Computed values

| Compound | Space group | Case | Theory | Result | experimental value |
|---|---|---|---|---|---|
| ordered Al0.5Ga0.5N | R-3m, no. 166 | point defect Ge(Ga), 6.25% Ge doping | r2SCAN | lattice constant a 2.926 Å; lattice constant c 14.35 Å; mean distance from the doped site to its 6 nearest neighbours 2.099 Å; change in volume per atom 0.674 % | - |
| Cd5HgS5Se | P31m | - | LAK | theoretical widest gap near the Fermi level 1.491 eV; theoretical gap between filled and empty levels 1.491 eV | - |
| SnGe2CSi8 | P1 | - | PBEsol | density 3.584 g/cm³; mean distance to the nearest neighbour 2.200 Å; lattice constant a 6.545 Å; lattice constant b 6.554 Å; lattice constant c 6.589 Å; mean distance from Sn to its 4 nearest neighbours 2.514 Å | - |
| Al1 Ga1 O3 | R3m, no. 160 | - | MS2 | theoretical band gap 2.15 eV | Al1 Ga1 O3 (alloy, R-3c): band gap = 6.45 eV (film, XPS energy-loss onset) |